With PBE, we obtain for the Hg(In) defect in InGaAl3N5 in R3m, No. 160 (1-in-4 replacement) a largest spin moment on one atom of 0.218 μB.

Calculations on a (11-20)-oriented surface of ordered Ge0.75Si0.25 in R3m, No. 160 (7.9 Å thick hydrogen-passivated film) with PBE yield an ionization energy of 4.4 eV.

Calculations on SrBaRhO4 in I4mm with PBEsol yield a lattice constant a of 3.926 Å, a lattice constant c of 12.92 Å, a density of 6.535 g/cm³, a mean distance to the nearest neighbour of 2.155 Å and a mean distance from Rh to its 6 nearest neighbours of 1.992 Å.

With PBE0@PBE, we obtain for a (110)-oriented surface of zincblende GaP in F-43m, No. 216 (t_film = 15.6 Å) an electron affinity of 3.6 eV. Experimentally, it has an electron affinity of 3.74 eV ((110) face, photoemission ionisation energy less the band gap).

Calculations on the neutral O(i) defect in InAlBAs3 in P3m1, No. 156 (periodic cell with 24 atoms) with PBE yield a largest shift of a host atom of 0.505 Å.

With PBE, we obtain for geikielite (MgTiO3) an energy of formation of -3.0 eV/atom. As measured, it has a formation enthalpy of -1573.6 kJ/mol.

With PBE, we obtain for a neutral S vacancy in GeS2 in I-42d (24-atom cell) a mean outward shift of the defect site's first shell of neighbours of -0.345 Å and a largest shift of a host atom of 0.495 Å.

With HSE06@PBE, we obtain for a (110)-oriented surface of CaC2-type BaO2 (t_film = 10.7 Å) (remark: doubtful: the cell, or its vacuum, may be too small for this result) a theoretical band gap of 3.7 eV.

Calculations on the P(Se) defect (site 2 of 3) in Sb4SSe3I4 in Pm, No. 6 (1-in-6 replacement) with PBE+D3(BJ) yield a lattice constant a of 8.603 Å, a lattice constant b of 4.053 Å, a lattice constant c of 10.29 Å, a mean distance from the doped site to its 3 nearest neighbours of 2.617 Å and a change in volume per atom of -1.151 %.

Calculations on the neutral V(Mn) defect in CsCl-type MnHg (32-atom supercell, Mn-rich conditions) with MACE-MPA-0 (machine-learned potential) yield a defect formation energy of -0.3 eV.

With HSE06@PBE, we obtain for a (0001)-cut slab of SrCd2P2 (~15 Å thick, indexed on the ordered crystal's axes, outermost Cd replaced by Mg) a theoretical smallest direct gap of 1.818 eV.

Calculations on a (010)-oriented surface of ordered Hf0.5Ti0.5O2 in P21212, No. 18 (t_film = 7.6 Å) with PBEsol yield an ionization energy of 6.5 eV.